Simulation summary

According to HSE06, Cu3WAsSe3 (space group R3m) has a computed Eg^dir of 2.01 eV and a computed Eg (with SOC) of 1.46 eV.

According to HSE06, ScAlF₆ (space group Fm3̄m, #225) has a computed Eg^dir of 9.22 eV.

At the r2SCAN+U level, Ni(NO₃)₂ (space group P2₁/c, #14) shows a computed Eg^dir of 3.37 eV.

According to HSE06, weberite-type La₃NbO₇ (space group Pnma, #62) has a computed Eg^dir of 4.62 eV, a computed Eg (with SOC) of 4.61 eV, a density of 6.21 g/cm3 and an E_compound − E_competing phases of -30 meV/atom. In experiments on La3NbO7 (phase not stated), the band gap is 3.9 eV (powder).

According to r2SCANh, CaPd3O4 (space group Cmmm) has a computed Eg^dir of 1.47 eV, a computed Eg (with SOC) of 1.19 eV, a density of 7.26 g/cm3 and an E_compound − E_competing phases of 81 meV/atom. Measurements on CaPd3O4 (cubic NaPt3O4-type, Pm-3n) find a band gap of 0.25 eV (ceramic, transport measurements).

At the HSE06 level, InGaSbAs (space group Pna21) shows a computed Eg^dir of 0.61 eV and a density of 5.56 g/cm3.

At the HSE06 level, CaGd2MgAlSi3O11N (space group F222) shows a computed Eg^dir of 3.28 eV and a computed Eg (with SOC) of 3.23 eV.

According to HSE06, RbAc₆P₅Te₂ (space group R3̄m, #166) has a computed Eg^dir of 0.87 eV, a density of 6.46 g/cm3 and an E_compound − E_competing phases of 27 meV/atom.

According to HSE06+D3, ThSnO₄ (space group P2/c, #13) has a computed Eg^dir of 4.89 eV and a density of 8.64 g/cm3.

At the HSE06 level, ZrCl₄ (space group P2₁/c, #14) shows a computed Eg^dir of 4.58 eV.

According to HSE06, CuMoO₄-III has a computed Eg^dir of 3.37 eV.

At the HSE06 level, BaSnS₂ (space group R3̄, #148) shows a computed Eg^dir of 3.07 eV, a computed Eg (with SOC) of 2.98 eV, a density of 4.09 g/cm3 and an E_compound − E_competing phases of 73 meV/atom. Experimentally, BaSnS2 (monoclinic, P21/c) has a band gap of 2.4 eV and a density of 4.65 g/cm³ (calculated from X-ray cell).